## bcc Na
DFT-PBE results
volume per atom: 36.5 Å³/atom
expt.: volume 39.49 Å³/atom (293 K, diffraction)

## Hf3ZrO8 (Pmm2), neutral O-site vacancy (site 2 of 6), 24 atoms per supercell
DFT-PBEsol results
largest host-atom relaxation distance: 0.148 Å

## MoW2O9 (Cmmm)
DFT-r2SCAN results
remark: doubtful
electron band mass: 0.26 m_0

## Ti2SiGe (0 1 0) (C2/m), 5.4 Å thin film
revPBE results
calculated band gap Eg: 0.00 eV

## orthorhombic perovskite ScAlO3 (0 0 1), 7.5 Å thin film
MACE-MPA-0 (machine-learned potential) results
surface energy γ: 1.59 J m⁻²

## antifluorite Li2S (1 1 1), 6.6 Å thin film
HSE03 results
calculated Eg (direct): 4.161 eV

## TiSnS2Se2 (Pm), nanosheet, 1L
DFT (LDA) results
total density of states (TDOS) at EF: 0.199 states/eV per atom

## ZrSn2S6 (C2/m), nanosheet, number of layers: 2
GLLB-SC results
hole effective mass mh* harmonically averaged over directions: 0.523 m_0